Calculated properties

monoclinic CH$_7$N$_3$O$_3$ (P2$_1$/c) by HSE06+D3 -> calculated smallest direct gap 5.458 eV
monoclinic Sr$_3$Ca$_3$HfO$_8$ (C2/m), under uniaxial strain of +1% in the [001] direction by mBJ -> calculated smallest direct gap 5.529 eV
C18H12 (C2/c), at 1 GPa by HISS -> calculated smallest direct gap 3.382 eV, hole mass (harmonic mean over directions) 1.611 m_e [experiment: C18H12 (C2/c) at ambient pressure: optical gap = 3.3 eV (20 K, transmission EELS)]
C11H13ClN2O (P-1), +1% uniaxial strain along [100] by HSE06+D3 -> calculated smallest direct gap 4.194 eV
tetragonal SrLa$_2$Te$_2$F$_4$ (I4/mmm), +2% strain along [001], no Poisson relaxation by hybrid DFT (HSE06) -> calculated smallest direct gap 1.421 eV
tetragonal KInSe$_2$ (I-42d) by MS2 -> calculated smallest direct gap 1.891 eV [experiment: KInSe2 (C2/c): optical gap = 2.71 eV (at an unstated temperature, from a Tauc plot of absorption, on a film)]
monoclinic C$_2$H$_8$FN$_4$O$_4$P (Cc), under uniaxial strain of -1% in the [001] direction by SOGGA -> calculated smallest direct gap 5.056 eV
InAl5NAs5 (Pmm2) by hybrid DFT (HSE06) -> calculated smallest direct gap 1.359 eV, hole mass (harmonic mean over directions) 0.322 m_e
triclinic C$_6$H$_{12}$N$_2$PdS$_4$ (P-1), -3% equibiaxial strain in (100) by HSE06+D3 -> calculated smallest direct gap 3.511 eV, energy relative to the unstrained cell 0.933 meV/atom, mean in-plane stress, positive in tension -0.351 GPa
Rb2BaPb2Te4 (C2/m), on the lattice of Cs2BaPb2Te4 by hybrid DFT (HSE06) -> calculated smallest direct gap 1.396 eV
InAl5As4Sb2 (P3m1) by hybrid DFT (HSE06) -> calculated smallest direct gap 0.266 eV
triclinic SnGe$_2$C$_3$Si$_2$ (P1), (001) biaxial strain, ε$_∥$ = +2.4%, ε$_⊥$ = 0 by r2SCAN0 -> calculated smallest direct gap 1.297 eV